DFT results

## Hf2TiCoV4Ge4 (No. 38), under 15 GPa
PET-OMat-S (machine-learned potential) results
mean atomic volume: 14 Å^3/atom

## Cd3Zn5S5Se3 (P3m1)
PBEsol results
Debye temperature (elastic): 263.7 K

## VAu (P4/mmm), on the lattice of VPt
HSE12s results
electronic density of states near the Fermi level (within about 0.2 eV): 0.521 states/eV per atom
average vF: 4.938 10⁵ m/s

## BeTe (No. 216)
PBEsol results
E_f: -0.3 eV per atom

## Cs2NaInI4 (No. 10)
SevenNet-l3i5 (machine-learned potential) results
mean atomic volume: 49 Å^3/atom

## Mn2Sb (P4/nmm)
PBEsol results
remark: not the ground state
lowest ω_opt(Γ) (< 0 if imaginary): 84.24 1/cm

## Zr4RuCu (No. 65)
HSE06 results
remark: without LO-TO splitting
highest-frequency Γ mode without LO–TO splitting: 236 1/cm

## perovskite KTaO3, +2% [111] uniaxial strain, lateral dimensions fixed
LDA results
calculated lowest direct band-gap energy E_dir: 2.657 eV
measured: unstrained KTaO3 (Pm-3m): smallest direct gap = 4.35 eV (single crystal, spectroscopic ellipsometry)